{"formula": "GaN", "case": "-0.75% biaxial strain in the (0001) plane", "xc": "Tersoff (force field)", "remark": "without LO-TO splitting", "ω_max(Γ) [1/cm]": 801, "lab value": "unstrained GaN (P63mc): highest zone-centre phonon = 692 cm⁻¹ (300 K, inelastic x-ray scattering)"}
{"formula": "In2TeSe", "case": "sheet", "xc": "r2SCAN meta-GGA", "remark": "without LO-TO splitting", "ω_max(Γ) [1/cm]": 213}
{"formula": "ZrSnS4", "case": "2D sheet", "xc": "MACE-MPA-0 (machine-learned potential)", "remark": "without LO-TO splitting", "ω_max(Γ) [1/cm]": 299}
{"formula": "CdSe", "sg": "#225", "xc": "DFT (PBEsol)", "remark": "without LO-TO splitting", "ω_max(Γ) [1/cm]": 100, "lab value": "CdSe (wurtzite, P63mc): zone-centre TO phonon = 174.8 cm⁻¹ (single crystal, 300 K, 785 nm excitation, Raman scattering)"}
{"formula": "GeSi2N4", "sg": "#74", "case": "-0.8% biaxial strain in the (001) plane", "xc": "GFN1-xTB (tight binding)", "remark": "without LO-TO splitting", "ω_max(Γ) [1/cm]": 751}
{"formula": "InBNP", "sg": "P-6m2", "xc": "PBE+D3(BJ)", "remark": "without LO-TO splitting", "ω_max(Γ) [1/cm]": 744}
{"formula": "B3 AlP", "case": "at 3 GPa", "xc": "RPBE+D3", "remark": "without LO-TO splitting", "ω_max(Γ) [1/cm]": 452, "lab value": "AlP (F-43m) at ambient pressure: zone-centre TO phonon = 13.2 THz"}
{"formula": "TiW", "sg": "Cmmm", "case": "+1.2% shear strain between [010] and [100]", "xc": "EAM (force field)", "remark": "without LO-TO splitting", "ω_max(Γ) [1/cm]": 285}